Simulation summary

| compound | symmetry | case | functional | remark | result | experimental value |
|---|---|---|---|---|---|---|
| Ba2Sr3Ga5Sn | P-6m2 | neutral Ga vacancy (3-fold site), 33-atom cell | DFT (r2SCAN) | - | density of states within about 0.4 eV of the Fermi energy 0.292 states/eV per atom | - |
| Cu9YCa2 | C2/m | V_Cu^0 center (site 2 of 3), 36-atom supercell, referenced to the pure elements | rev-vdW-DF2 | doubtful: it includes the strain energy of another functional's geometry | E_f 0.96 eV | - |
| Ta | Fd-3m | - | MACE-MPA-0 (machine-learned potential) | - | volume per atom 18.9 Å3/atom | Ta (P-421m): volume 18.44 Å³/atom (295 K, diffraction) |
| Pt2Si | I4/mmm | Ga_Pt center, doped with 12.5% gallium | LDA (VWN) | - | density of states within about 0.4 eV of the Fermi energy 0.390 states/eV per atom | - |
| (11-20) Ni2ZrLaGe2 surface | P-3m1 | 4.2 Å slab | hybrid DFT (HSE06) | doubtful: it includes the strain energy of another functional's geometry | surface energy per unit area 1.59 J/m² | - |
| (1 0 0) TiPrNaO4 surface | P4/nmm | 3.7 Å slab | DFT (PBEsol) | - | highest spin magnetic moment among all atomic sites 1.783 μ_B | - |
| Al2B4SbPAs4 | Cm | - | DFT (PBEsol) | - | average distance from P to its 2 nearest neighbors 2.000 Å; average distance from Sb to its 2 nearest neighbors 2.248 Å | - |
| (1 0 0) CoZrBC surface | P4/nmm | 8.4 Å slab | SevenNet-0 (machine-learned potential) | - | surface energy per unit area 2.25 J/m² | - |
| (0 0 1) InCuMg4 surface | C2/c | 9.9 Å slab | DFT (r2SCAN) | - | surface energy per unit area 0.88 J/m² | - |
| stannite SnCdCu2Se4 | I-42m | Pb_Cu center, site fraction 1/8 | hybrid DFT (HSE06) | doubtful: it includes the strain energy of another functional's geometry | substitution energy E_sub 1.54 eV | - |
| Mg2SiTe4 | I-42m | As_Te center, site fraction 1/20 | hybrid DFT (HSE06) | - | unit cell dimension a 6.620 Å; lattice parameter c 11.03 Å; average distance from the dopant site to its 3 nearest neighbors 2.535 Å; relative change in volume per atom -0.493 % | - |
| (1 0 0) GaCu2Pt5 surface | Pbam | 10.7 Å slab | HISS | - | computed bandgap 0.00 eV | - |
| (0 1 0) Al2In4Sr3 surface | C2/m | 4.9 Å slab | DFT (r2SCAN) | - | avg. NN distance r_NN 2.992 Å; z_max − z_min of the slab's atomic positions 3.706 Å; shortest interatomic distance 2.788 Å | - |
| (11-20) CuSiAsS surface | R3m | 5.6 Å slab | DFT (PBEsol) | - | surface energy per unit area 0.65 J/m² | - |
| ZrCs2Br5I | I4mm | Li_i^0 center, 36-atom supercell, referenced to the pure elements | hybrid DFT (HSE06) | doubtful: it includes the strain energy of another functional's geometry | E_f -0.40 eV | - |
| La2Pd4Ge3As | P4mm | neutral La vacancy (next to 4 As, 4 Ge and 8 Pd), 30-atom cell | r²SCAN+SOC | - | density of states within about 0.4 eV of the Fermi energy 0.541 states/eV per atom | - |
| In2Hf6N | Fm-3m | - | PET-OMat-S (machine-learned potential) | - | K_0 124 GPa | - |
| Pd2ZrSi2 | Cmc2_1 | Pd_Si^0 center (5-fold site), 30-atom supercell, referenced to the pure elements | DFT (r2SCAN) | - | E_f 1.61 eV | - |
| Na2LiPSe4 | I-4 | (100) surface, 10.7 Å film | DFT (r2SCAN) | - | computed bandgap 1.95 eV | - |
| (1 0 0) CoRuSc6 surface | I4/mmm | 6.7 Å slab | DFT (r2SCAN) | - | magnetic moment 0.14 μB per atom | - |
| RuIn3 | - | (100) film, about 7 Å thick, with Cd for the outermost In | DFT (r2SCAN) | - | WF 3.80 eV | - |
| TiYMg6 | P4/mmm | La_Y center, site fraction 1/4 | MS-B86bl | - | density of states within about 0.4 eV of the Fermi energy 0.650 states/eV per atom; degree of spin polarisation around E_F -1.77 %; total spin moment m_s of the cell 9.958 μ_B; highest spin magnetic moment among all atomic sites 1.467 μ_B | - |
| (10-10) NiGe surface | P6/mmm | 10.0 Å slab | DFT (PBEsol) | - | density of states within about 0.2 eV of the Fermi energy 0.682 states/eV per atom | - |
| TiHf2GeO8 | Pmmm | V_Hf^0 center (site 1 of 2), periodic cell with 36 atoms | r²SCAN+D3(BJ) | - | total spin moment m_s of the cell 4 μ_B; highest spin magnetic moment among all atomic sites 0.618 μ_B | - |
| (0001) Fe3Si surface | P6_3/mmc | 4.1 Å slab | vdW-DF-C09 | doubtful: it includes the strain energy of another functional's geometry | surface energy per unit area 2.53 J/m² | - |
| SnSrO3 | Imma | Ir_Sn center, site fraction 1/6 | DFT (LDA) | - | total spin moment m_s of the cell 1 μ_B; highest spin magnetic moment among all atomic sites 0.574 μ_B | - |
| (11-20) Sn2Ge3SeTe4 surface | R3m | 6.5 Å slab | DFT (PBEsol) | doubtful: the cell's symmetry or starting geometry may have kept it from a lower structure | CBM depth below vacuum 4.28 eV | - |
| Tl2SnO3 | Pnma | neutral Tl vacancy (4-fold site), 48-atom cell, from the pure elements | DFT (PBEsol) | - | E_f 1.44 eV | - |
| MgPt6Sn | P4/mmm | - | DFT (PBEsol) | - | density of states within about 0.4 eV of the Fermi energy 0.607 states/eV per atom | - |
| FeMo2B2 | P4/mbm | Ni_Fe center, site fraction 1/6 | DFT (PBEsol) | - | unit cell dimension a 5.694 Å; lattice parameter c 3.145 Å; average distance from the dopant site to its 4 nearest neighbors 2.300 Å; relative change in volume per atom -0.057 % | - |
| 2H-NbS2 | P63/mmc | Sc substituting for Nb, 12.5% Sc | GFN1-xTB (tight binding) | doubtful: it relaxed to a cell whose proportions differ from the given one's by over 8% | density of states within about 0.4 eV of the Fermi energy 0.960 states/eV per atom | - |
| BiIn2AgTe2 | I-4m2 | - | DFT (PBEsol) | - | computed bandgap 0.00 eV | - |